ordered ZnS0.5Se0.5 [No. 160], Ga on the Zn site (next to 3 S and 1 Se), 1 in 14 by PBEsol -> net spin magnetization integrated over the cell 0.923 μB, largest local magnetic moment (spin contribution) 0.243 μB
Al2As4Ga3Sb [No. 44] by r2SCAN -> CBM effective mass 0.07 m₀
Nb2W2S3Se4Te [Cm] by GFN1-xTB (tight binding) -> density of electronic states g(E) within roughly 0.4 eV on either side of the Fermi level 0.638 states/eV per atom
HTaV [No. 8], (010) face, 6.4 Å film by PBEsol -> height difference between the highest and lowest nuclei in the film 5.430 angstrom, shortest nearest-neighbor distance 1.749 angstrom
CGe3Si2 [No. 44], neutral missing Ge atom (next to 4 Si), 30-atom cell by GFN1-xTB (tight binding) -> density of electronic states g(E) within roughly 0.4 eV on either side of the Fermi level 0.070 states/eV per atom
Mo3VS6Te2 [P3m1], P substituting for S (site 6 of 6), 1 in 18 by PBE+D3(BJ) -> unit cell dimension a 3.236 angstrom, c-axis length 24.60 angstrom, mean dopant–neighbour distance over the 3 closest atoms 2.431 angstrom, ΔV_atom/V_atom -0.439 %
rock-salt AlAs [Fm-3m] by LDA (VWN) -> density of electronic states g(E) within roughly 0.2 eV on either side of the Fermi level 0.406 states/eV per atom, mean carrier speed at the Fermi energy 7.399 10⁵ m/s
trigonal Te, (0001) face, 9.9 Å film by PET-MAD-S 1.6 (machine-learned potential) -> E_surf 0.4 J m-2
MoSi6W2 [No. 69] by LAK -> density of electronic states g(E) within roughly 0.4 eV on either side of the Fermi level 0.088 states/eV per atom
Al3As2Sb [No. 8], Be on the Al site (next to 3 As and 1 Sb), 1 in 15 by PBE -> unit cell dimension a 7.177 angstrom, b-axis length 12.47 angstrom, c-axis length 4.085 angstrom, mean dopant–neighbour distance over the 4 closest atoms 2.357 angstrom, ΔV_atom/V_atom -2.049 %
ordered Ge0.5Si0.5O2 [No. 65], neutral Ge on the Si site, under -1.5% of biaxial strain in the (001) plane ({001} on the underlying tetragonal axes), 24-atom cell by PBEsol -> avg. 1NN radial relaxation around the defect (+ outward, − inward) 0.066 angstrom, max. displacement of host atoms 0.079 angstrom
WC-type TaC [P-6m2] by MACE-MPA-0 (machine-learned potential) -> maximum zone-centre phonon frequency ω_max of the modelled cell 516.2 cm^-1
CaF2-type CoSi2, (111) face, 18.4 Å film by RPBE (remark: doubtful: it includes the strain energy of another functional's geometry) -> E_surf 1.3 J m-2
orthorhombic ZnGeN2 [Pna21], (100) surface, 5.4 Å film by PBEsol -> EA 4.2 eV
InGaN2 [P3m1], (11-20) surface, 10.1 Å film by LDA (remark: doubtful: it includes the strain energy of another functional's geometry) -> E_surf 1.5 J m-2
Ge5Si [No. 44], (010) face, 18.2 Å film, hydrogen-capped by r2SCAN -> IP 4.5 eV
Ag3Pt [No. 221], (111) face, 9.3 Å film by PBEsol (remark: doubtful) -> density of electronic states g(E) within roughly 0.2 eV on either side of the Fermi level 0.382 states/eV per atom
Al2CaSi2, (11-20) slab, about 8 Å thick, with Sr for the outermost Ca by HSE06 -> IP 3.6 eV
BaSrHfTiO6 [F-43m] by PBE -> G_Hill 99.91 GPa, VRH-averaged elastic modulus E 249.0 GPa, maximum zone-centre phonon frequency ω_max of the modelled cell 789.2 cm^-1, VRH Poisson's ratio 0.246, polycrystalline longitudinal sound velocity 6.639 km s⁻¹, aggregate shear-wave velocity V_S 3.853 km s⁻¹
AlMoNb [No. 156] by r²SCAN+SOC -> density of electronic states g(E) within roughly 0.2 eV on either side of the Fermi level 0.466 states/eV per atom, mean carrier speed at the Fermi energy 4.258 10⁵ m/s
CNbV [No. 156], (11-20) face, 6.1 Å film by LDA -> theoretical E_g 0.0 eV
Cd5HgS6 [No. 6], neutral missing Cd atom (site 3 of 5), 24-atom cell by PBEsol -> theoretical width of the largest electronic gap close to E_F 0.873 eV, theoretical E_LUMO − E_HOMO 0.000 eV
ordered Ge1.5Sn1.5N4 [No. 5], neutral missing N atom (site 2 of 4), 28-atom cell by r2SCAN -> net spin magnetization integrated over the cell 1 μB, largest local magnetic moment (spin contribution) 0.106 μB
SSeW [No. 156] by HSE06@PBE -> theoretical minimum direct energy gap 1.720 eV [measured: SSeW (alloy, P63/mmc): optical gap 1.77 eV (1 layer, micro-photoluminescence peak)]